First-principles data

Q: What does r2SCAN give for trigonal SrInSnH in P3m1, trigonal?
A: The theoretical E_gap is 0.7 eV.

Q: What does PBEsol give for trigonal Pd2CuNiIn4Bi2 in P3m1, trigonal (m/n superlattice, m = 2, n = 2)?
A: The theoretical E_gap is 0.0 eV.

Task: estimate the HSE06 result for Rb2InCuCl6 in Fm-3m.
Answer: theoretical E_gap 1.2 eV

Q: What does LDA+SOC give for cubic Cr2Rh in Fd-3m, cubic?
A: The theoretical E_gap is 0.0 eV.

Q: What does TASK give for tetragonal ordered Sc0.5In0.5N in P-4m2, tetragonal (m/n superlattice, m = 1, n = 1)?
A: The theoretical E_gap is 2.2 eV.

Task: estimate the PBEsol result for trigonal CoNiIr4Si4 in P-3m1, trigonal (m/n superlattice, m = 2, n = 2).
Answer: theoretical E_gap 0.0 eV

Task: estimate the HLE17 result for CaCdSi2O6 in P4/mmm (2 + 2 superlattice).
Answer: theoretical E_gap 2.8 eV

Task: estimate the DD-PBE0 result for tetragonal SnSe2 (stannic selenide) in I-42d, tetragonal.
Answer: theoretical E_gap 2.1 eV
As measured, SnSe2 (1T layered hexagonal (trigonal), P-3m1) has a band gap of 1.0 eV (optical absorption).

Task: estimate the OFR2 result for orthorhombic ordered Zr0.5Ti0.5S in Pmma, orthorhombic (m/n superlattice, m = 1, n = 1).
Answer: theoretical E_gap 0.0 eV

Q: What does HSE06 give for hexagonal Au (gold) in P6/mmm, hexagonal?
A: The theoretical E_gap is 0.0 eV.
When Au (phase not stated) is measured, the band gap is 0 eV (a metal, no gap).

Task: estimate the HSE06 result for monoclinic BaMgO4 in C2, monoclinic.
Answer: theoretical E_gap 4.1 eV

Q: What does HSE06 give for LiNbO3-type ZnSnO3 in R3c?
A: The theoretical E_gap is 3.2 eV.
As measured, ZnSnO3 (R3c) has a band gap of 3.4 eV.